First-principles data

andreyivanovite (CrFeP), no spin
functional: r²SCAN
calculated bandgap: 0.0 eV

CoRh₂Zn (P4/mmm)
functional: r²SCAN
calculated bandgap: 0.0 eV

NaGd₂O₂F₃ (R3m)
functional: GGA-PBE
calculated bandgap: 3.4 eV

RbNbCl₃ (P6̄m2)
functional: HSE
calculated bandgap: 2.0 eV

NaB₃O₅ (P2₁), no spin
functional: r²SCAN+rVV10
calculated bandgap: 6.0 eV

Rb₂PtH₆ (Fm3̄m)
functional: HSE
calculated bandgap: 5.0 eV

AcBe₂F₇ (Cm)
functional: r²SCAN+rVV10
calculated bandgap: 8.2 eV

Lu₂GeO₅ (C2/c)
functional: r²SCAN
calculated bandgap: 4.3 eV

Cs₂KTlF₆ (Fm3̄m)
functional: r²SCAN
calculated bandgap: 4.6 eV

PbRuO₃ (Imma)
functional: r²SCAN
calculated bandgap: 0.0 eV

Heusler Au₂TiIn
functional: GGA-PBEsol
calculated bandgap: 0.0 eV

YbNiGe (Pnma)
functional: r²SCAN
calculated bandgap: 0.0 eV

Sr₂Ga₂B₂O₅(BO₃)₂ (C2)
functional: HSE
calculated bandgap: 5.9 eV

BiNbO₄ (Cc)
functional: GGA-PBE
calculated bandgap: 3.1 eV
lab value: BiNbO4 (phase not stated): band gap 2.6 eV

CsCu2Br3 (Cmcm)
functional: r²SCAN+rVV10
calculated bandgap: 1.9 eV
lab value: optical gap 3.89 eV (powder, photoluminescence excitation peak at room temperature)

InAlCm₂O₆ (P2₁/c)
functional: HSE
calculated bandgap: 4.9 eV

Cs2AgAlF6 (R-3m)
functional: HSE
calculated bandgap: 5.5 eV

CsLiHg2S3 (P2221)
functional: HSE
calculated bandgap: 1.7 eV

La₂CoVO₆ (P2₁/c)
functional: r²SCAN+U
calculated bandgap: 1.1 eV

Cs₂ZnSi₂P₄ (C222)
functional: HSE
calculated bandgap: 0.9 eV

LiYSe₂ (R3̄m)
functional: HSE
calculated bandgap: 2.3 eV

Ba₂InSbSe₅ (Cmc2₁)
functional: HSE
calculated bandgap: 1.5 eV
lab value: band gap 1.92 eV (powder)

Lu2O2Se (P-3m1)
functional: HSE
calculated bandgap: 3.0 eV

Cs₂TlBi (Fm3̄m)
functional: HSE
calculated bandgap: 0.5 eV

Fr₂CsTe₂ (R3̄m)
functional: HSE
calculated bandgap: 1.9 eV

Rb2SnBr6 (C2/m)
functional: vdW-DF3-opt2
calculated bandgap: 1.0 eV

MgInAlTe₄ (I4̄)
functional: HSE
calculated bandgap: 2.3 eV

Eu₂ScNbO₆ (C2/m)
functional: r²SCAN
calculated bandgap: 0.1 eV

Ba₃Cu₂S₂F₄ (Cmmm)
functional: HSE
calculated bandgap: 2.4 eV

TlBi2O4Br (Pba2)
functional: HSE
calculated bandgap: 0.7 eV

Be2SiO4 (Pnnm)
functional: HSE
calculated bandgap: 7.8 eV
lab value: Be2SiO4 (R-3): band gap 8.5 eV (single crystal, 300 K, estimate from VUV reflection and luminescence excitation spectra)

scheelite ZrGeO₄
functional: HSE
calculated bandgap: 5.8 eV